{"compound": "Ba2HgCuO4", "space_group": "P4/mmm", "system": "+1.6% biaxial strain in the (100) plane", "method": "DFT-PBEsol", "mean atomic volume [Å^3/atom]": 18.4}
{"compound": "ordered Hf₀.₅Zr₀.₅O₂", "space_group": "P4̄m2, No. 115", "method": "DFT (LDA)", "mean atomic volume [Å^3/atom]": 10.7}
{"compound": "ScBiO2Se", "space_group": "I4mm", "method": "revPBE", "mean atomic volume [Å^3/atom]": 17.7}
{"compound": "niobium(V) oxide", "space_group": "Pbam, No. 55", "method": "SevenNet-0 (machine-learned potential)", "mean atomic volume [Å^3/atom]": 18.9, "expt.": "Nb2O5 (C2/c): volume = 11.91 Å³/atom (diffraction)"}